Task: estimate the SevenNet-l3i5 (machine-learned potential) result for Cl3 Cs2 Rb1 [I4/mmm, tetragonal].
Answer: cell volume per atom 42.5 A^3/atom

Q: What does EAM (force field) give for Ag3 Fe1 [Pm-3m, cubic] (remark: not the ground state)?
A: The bulk elastic modulus is 132 GPa.

Q: What does DFT-PBEsol give for Mo1 O9 W2 [Cmmm, orthorhombic] (biaxially strained by -0.75% in the (001) plane)?
A: The calculated band gap Eg is 0.24 eV.

Q: What does HSE06@PBE give for Li2 Nb1 O6 Ta1 [R3, rhombohedral]?
A: The calculated direct band gap is 6.045 eV.

Task: estimate the DFT-PBEsol result for B2 HfRu [Pm-3m, cubic] (-3% (110) biaxial strain, out-of-plane dimension fixed).
Answer: mean nearest-neighbour distance 2.696 angstrom, shortest Ru–neighbor distance in the first coordination shell 2.696 angstrom and longest Ru–neighbour distance in the first coordination sphere 2.752 angstrom

Task: estimate the optB88-vdW result for rhombohedral Bi2Se3 [R-3m] (-2% biaxial strain in the (0001) plane).
Answer: energy difference ΔE with respect to the unstrained lattice 6.242 meV atom⁻¹ and mean in-plane normal stress in the tension-positive convention -1.681 GPa

Task: estimate the DFT-PBEsol result for Hf1 Nb1 O6 Sr2 [P4/mmm, tetragonal].
Answer: cell volume per atom 13.4 A^3/atom

Task: estimate the DFT-PBEsol result for PbBr2 [P42/mnm] (-0.5% biaxial strain in the (001) plane).
Answer: mean high-frequency relative permittivity 5.208 and directionally averaged long-wavelength refractive index 2.282
Experimentally, unstrained PbBr2 (Pnma) has a refractive index of 2.53 (white light).

Q: What does optB88-vdW give for ordered Mg₀.₅Zn₀.₅O [P-4m2, tetragonal] (biaxially strained by +1.2% in the (001) plane)?
A: The cell volume per atom is 12.3 A^3/atom.

Q: What does DFT-PBEsol give for Ge1 O6 Sn1 Zn2 [R3, rhombohedral] (+1.5% (10-10) biaxial strain, out-of-plane dimension fixed)?
A: The hole effective mass mh* harmonically averaged over directions is 2.592 m_e, the energy difference ΔE with respect to the unstrained lattice is 5.972 meV atom⁻¹ and the mean in-plane normal stress in the tension-positive convention is 6.295 GPa.

Q: What does DFT-r2SCAN give for W3SiC4 [P-43m] (on the lattice of Sn3SiC4)?
A: The calculated band gap Eg is 0.00 eV.

Task: estimate the DFT-r2SCAN result for Hf1 O6 Pb2 Zr1 [P4/mmm, tetragonal].
Answer: formation energy -2.69 eV per atom

Task: estimate the DFT-PBEsol result for Na1 O2 V1 [C2/m, monoclinic] (+1% (001) biaxial strain, out-of-plane dimension fixed).
Answer: net magnetic moment μ 0.00 μB per atom

Task: estimate the DFT-PBE result for ordered In₀.₅Al₀.₅N [R3m, rhombohedral] (+1.6% [0001] uniaxial strain).
Answer: electron effective mass m* 0.09 m_e

Q: What does PBE+D3(BJ) give for W2MoSnS8 [P-6m2]?
A: The formation energy is -0.72 eV per atom.

Task: estimate the DFT-PBEsol result for C1 Cr1 Hf1 N1 [Cm, monoclinic].
Answer: cell volume per atom 10.2 A^3/atom

Task: estimate the DFT (LDA) result for a freestanding sheet of Ga6 S1 Se5.
Answer: electron effective mass m* 0.18 m_e

Task: estimate the DFT-PBE result for CdZnO2 [Cm] (+0.75% biaxial strain in the (001) plane).
Answer: longest O–neighbour distance in the first coordination sphere 2.265 angstrom and (001) out-of-plane strain -0.887 %

Task: estimate the SevenNet-l3i5 (machine-learned potential) result for Ni2 Pd1 [P-3m1, trigonal].
Answer: bulk elastic modulus 174 GPa

Task: estimate the DFT-r2SCAN result for SiGe [P63/mmc].
Answer: density of states within about 0.2 eV of the Fermi energy 0.336 states/eV per atom, Fermi-surface average of vF 11.83 10⁵ m/s and energy relative to the P3m1 phase 439.5 meV atom⁻¹

Q: What does DFT-PBE give for Ag1 Cu3 Nb2 [R-3m, rhombohedral]?
A: The cell volume per atom is 15.0 A^3/atom.

Task: estimate the vdW-DF-cx result for KNaF2 [R-3m].
Answer: cell volume per atom 16.1 A^3/atom

Task: estimate the PET-OMat-S (machine-learned potential) result for La1 N4 Ta1 Zn2 [I-4m2, tetragonal].
Answer: formation energy -0.52 eV per atom

Q: What does DFT (LDA) give for Sb7 Sn1 [R3m, rhombohedral] (remark: without LO-TO splitting)?
A: The highest Γ-point phonon frequency is 134 cm^-1.

Q: What does DFT-PBEsol give for N2 Pt1 Ti1 [R-3m, rhombohedral] (at a pressure of 15 GPa)?
A: The lattice constant a is 3.116 angstrom, the lattice parameter c is 13.92 angstrom, the density is 11.54 g/cm³, the mean nearest-neighbour distance is 2.106 angstrom and the average distance from the Pt site to its 6 nearest neighbors is 2.219 angstrom.

Q: What does DFT-r2SCAN give for AgAl3 [P-6m2]?
A: The cell volume per atom is 16.3 A^3/atom.

Task: estimate the DFT (LDA) result for Ge2 S5 Sb1 Sc1 [P3m1, trigonal].
Answer: frequency of the lowest Γ-point optical mode (negative values denote imaginary frequencies) 39.36 cm^-1

Task: estimate the DFT (LDA) result for Hf3ZrN4 [Pm-3m].
Answer: density of states within about 0.2 eV of the Fermi energy 0.309 states/eV per atom

Q: What does PET-OMat-S (machine-learned potential) give for NiCdIn8 [C222]?
A: The cell volume per atom is 25.6 A^3/atom.

Q: What does DFT-PBE give for WC-type molybdenum mononitride?
A: The cell volume per atom is 10.3 A^3/atom.
Measurements on MoN (P63mc) find a volume of 10.01 Å³/atom (diffraction).

Task: estimate the DFT-PBEsol result for B2 N1 P1 [P3m1, trigonal].
Answer: cell volume per atom 8.7 A^3/atom

Task: estimate the DFT-PBEsol result for Ca2IrO4 [Cmce].
Answer: density of states within about 0.4 eV of the Fermi energy 0.481 states/eV per atom